DFT results

In2GaAlO6 (P-6m2)
functional: mBJ
mean electron effective mass: 0.35 electron masses

WZrS3Se (P3m1), +2.4% biaxial strain in the (0001) plane, other dimensions held
functional: r2SCAN+rVV10
remark: doubtful
density of states within about 0.2 eV of the Fermi level: 0.220 states/eV per atom

Si2CGe (Pmn21)
functional: DFT (PBEsol)
formation energy: 0.14 eV per atom

In3Bi (Fm-3m, cubic), on the lattice of Li3Bi
functional: DFT (PBE)
lowest optical phonon at the zone centre (negative if imaginary): 138.2 cm⁻¹

CrAlHfN3 (I4mm, tetragonal)
functional: DFT (PBEsol)
net magnetic moment: 0.40 μB per atom

Al4PAs3 (Pmm2, orthorhombic), -0.8% biaxial strain in the (001) plane
functional: DFT (PBEsol)
energy relative to the unstrained cell: 1.047 meV/atom
mean in-plane stress, positive in tension: -0.920 GPa

Ga3PSb2 (C222, orthorhombic)
functional: DFT (PBEsol)
remark: doubtful: it includes the strain energy of another functional's geometry
formation energy: -0.16 eV per atom

B11 TiAg (P4/nmm, tetragonal)
functional: WC
volume: 16.6 Å³ per atom
experiment: TiAg (P4/mmm): volume = 17.17 Å³/atom (diffraction)

Pb2HfTiO6 (Pmm2)
functional: DFT (r2SCAN)
volume: 13.6 Å³ per atom

W2MoReS8 (P3m1, trigonal), at 4 GPa
functional: PBE+D3(BJ)
volume: 16.2 Å³ per atom

ReMoO6 (P4/mmm, tetragonal), at 2.5 GPa
functional: PW91
density of states within about 0.2 eV of the Fermi level: 0.159 states/eV per atom

MoSTe (R3m, rhombohedral), +2% uniaxial strain along [1-100]
functional: optB88-vdW
lowest optical phonon at the zone centre (negative if imaginary): 150.2 cm⁻¹

YInAlN3 (I4mm, tetragonal), at 2.5 GPa
functional: DFT (PBEsol)
volume: 11.9 Å³ per atom

Cd3Pr (R-3m, rhombohedral), +1% biaxial strain in the (0001) plane
functional: DFT-LDA
remark: doubtful
density of states within about 0.4 eV of the Fermi level: 2.311 states/eV per atom

LiBGeO4 (I-4, tetragonal), +1.2% biaxial strain in the (001) plane
functional: SevenNet-0 (machine-learned potential)
energy relative to the unstrained cell: 1.128 meV/atom
mean in-plane stress, positive in tension: 1.443 GPa

Fe2PtPd3Ni2 (Amm2, orthorhombic), +1.2% uniaxial strain along [010]
functional: DFT (PBEsol)
volume: 13.0 Å³ per atom